| crystal | space group | case | theory | electron affinity [eV] | expt. |
|---|---|---|---|---|---|
| zincblende indium phosphide | - | (1 1 0) surface, 6.3 Å film | HSE06@PBE | 4.29 | electron affinity 4.4 eV ((110) face, derived from the photoelectric threshold) |
| wurtzite indium antimonide | - | (11$\bar{2}$0) surface, 7.0 Å film | GGA-PBEsol | 4.11 | InSb (F-43m): electron affinity 4.59 eV (300 K) |
| zincblende zinc sulfide | - | (1 1 0) surface, 11.6 Å film | DFT-LDA | 4.03 | electron affinity 3.8 eV ((110) face, photoemission ionisation energy minus band gap) |
| Li2CaGeO4 | I-42m | (100) surface, 5.1 Å film | HSE06@PBE | 3.09 | - |